DFT results

Hf2Si (I4/mcm) was studied in rev-vdW-DF2, where its cell volume per atom equals 18.5 Å^3/atom.

cubic Ir (Fm$\bar{3}$m, cubic) was studied in RPBE, where its cell volume per atom equals 14.7 Å^3/atom.

Experimentally, PdCl2 (Pnnm) has a volume of 23.33 Å³/atom (diffraction). β-PdCl2 (R-3) was studied in rev-vdW-DF2 (remark: has imaginary modes), where its cell volume per atom equals 23.5 Å^3/atom.

cubic scandium carbide Sc$_4$C$_3$ (I$\bar{4}$3d, cubic) was studied in rev-vdW-DF2, where its cell volume per atom equals 13.2 Å^3/atom.